Computed values

Pb3WO5I2 (space group Cmcm) by a Pourbaix diagram (r2SCAN, with tabulated energies of ions and oxides) → maximum percentage of non-O, non-H atoms lost to dissolution or gas evolution over pH 5 to 9 and potentials of 0.6 to 1 V 67 %, volume ratio of oxygen-containing solid products to the parent phase at its least stable point within pH 5 to 9 and 0.6 to 1 V 0.4, highest energy above the Pourbaix hull in the window pH 5 to 9, 0.6 V to 1 V 0.10 eV per atom
trigonal PbTiMoO6 (space group P3, No. 143) by a Pourbaix diagram (r2SCAN, with tabulated energies of ions and oxides) → maximum percentage of non-O, non-H atoms lost to dissolution or gas evolution over pH 5 to 9 and potentials of 0.6 to 1 V 11 %, volume ratio of oxygen-containing solid products to the parent phase at its least stable point within pH 5 to 9 and 0.6 to 1 V 0.8, highest energy above the Pourbaix hull in the window pH 5 to 9, 0.6 V to 1 V 0.06 eV per atom